DFT (LDA) gives BaAu₂Ga₂ (#139) (uniaxial strain ∥ [001]: +2.25%) a volume per atom of 22.0 Å³/atom.
hybrid DFT (HSE06) gives NiCuIn₄ (#123) (P = 1.5 GPa) a volume per atom of 19.9 Å³/atom.
hybrid DFT (HSE06) predicts that silver aluminum sulfide (AgAlS₂) (#84) has a volume per atom of 30.9 Å³/atom. Experimentally, AgAlS2 (P3m1) has a volume of 18.14 Å³/atom (diffraction).
GFN1-xTB (tight binding) gives SnSi₅ (#10) a volume per atom of 23.4 Å³/atom.
PET-OMAD-S (machine-learned potential) gives BaAs2Bi (C2/m) a volume per atom of 30.5 Å³/atom.
DFT-PBEsol gives cubic Laves phase TaCr₂ (+2.25% isotropic strain within the (111) plane) a volume per atom of 13.7 Å³/atom. In the lab, unstrained TaCr2 (P63/mmc) shows a volume of 14.11 Å³/atom (diffraction).
vdW-DF2 gives indium (In) (#139) a volume per atom of 34.5 Å³/atom. Measurements on it find a volume of 26.02 Å³/atom (diffraction).
DFT (r2SCAN) predicts that Sc₄Co (#87) (+1% isotropic strain within the (100) plane) has a volume per atom of 21.0 Å³/atom.
DFT-PBEsol predicts that chalcopyrite CuBS₂ (uniaxial strain ∥ [001]: +3%) has a volume per atom of 13.9 Å³/atom.
DFT-PBEsol predicts that chalcopyrite cadmium silicon arsenide has a volume per atom of 23.7 Å³/atom.
r2SCAN+SOC gives Ge₂Sn₂Si₃C (#38) a volume per atom of 21.5 Å³/atom.
DFT (r2SCAN) predicts that Ag₃SO₄F (#215) (P = 4 GPa) has a volume per atom of 13.2 Å³/atom.
DFT (r2SCAN) gives CaYPd₄Al₂ (#187) a volume per atom of 19.1 Å³/atom.
PET-OMAD-S (machine-learned potential) gives Sr2Al2Si2P5N (P1) a volume per atom of 20.5 Å³/atom.
DFT (r2SCAN) predicts that HfIr (#51) has a volume per atom of 17.4 Å³/atom.
HSE12s gives beta-lead dioxide (+1.2% isotropic strain within the (100) plane) a volume per atom of 13.6 Å³/atom. Experimentally, unstrained PbO2 (P42/mnm) has a volume of 13.87 Å³/atom (diffraction).
DFT-PBEsol gives HfTiZnIn (#99) a volume per atom of 17.9 Å³/atom.
DFT (r2SCAN) predicts that BaSrScNbO6 (Cm) (+1% biaxial strain in the (001) plane) has a volume per atom of 13.8 Å³/atom.
r2SCAN+D3(BJ)-ATM gives HfPd₂In (#225) a volume per atom of 17.4 Å³/atom.
r2SCAN+D4 predicts that CaO (P63/mmc) (-0.75% biaxial strain in the (0001) plane) has a volume per atom of 13.5 Å³/atom. When unstrained CaO (Fm-3m) is measured, the volume is 13.94 Å³/atom (298 K, diffraction).
DFT (r2SCAN) gives cadmium sulfide (CdS) (#59) a volume per atom of 27.7 Å³/atom. In experiments on CdS (F-43m), the volume is 24.81 Å³/atom (diffraction).
hybrid DFT (HSE06) predicts that Sn2Te (P63/mmc) has a volume per atom of 30.0 Å³/atom.
optB88-vdW predicts that AlN (F-43m) (-2% uniaxial strain along [110]) has a volume per atom of 10.5 Å³/atom. As measured, unstrained AlN (P63mc) has a volume of 10.43 Å³/atom (diffraction).
HSE12 gives Zn₂ScPd₂ (#12) a volume per atom of 16.1 Å³/atom.